At the r2SCAN level, NaCa3SiS3 in P-42m, #111 shows an average volume per atom of 23 Å^3/atom. According to r2SCAN, SrCa3O4 in Pm-3m has an average volume per atom of 15 Å^3/atom. According to r2SCAN+rVV10, Zn2GaGeSiAs5 in C222_1, #20 has an average volume per atom of 22 Å^3/atom. According to r2SCAN, LiCaLaTeO6 in Pc, #7 has an average volume per atom of 12 Å^3/atom. At the r2SCAN level, Sc4WRu5 in P4/m, #83 shows an average volume per atom of 16 Å^3/atom. According to r2SCAN+rVV10, K2AgBi in Cmcm, #63 has an average volume per atom of 35 Å^3/atom. In the lab, K2AgBi (C2221) shows a volume of 35.01 Å³/atom (diffraction). According to HSEsol, CdGa2SiN4 in Pmn21 has an average volume per atom of 11 Å^3/atom. According to r2SCAN, Pd3Al in Pm-3m, #221 has an average volume per atom of 15 Å^3/atom. At the r2SCAN level, MnNiGa2 in C2/m shows an average volume per atom of 13 Å^3/atom. According to r2SCAN, Ba7H12F2 in P-6 has an average volume per atom of 18 Å^3/atom. According to r2SCAN+rVV10, Nb5Ge3C in P63/mcm has an average volume per atom of 15 Å^3/atom. According to r2SCAN, In15MoO24 in C2, #5 has an average volume per atom of 13 Å^3/atom.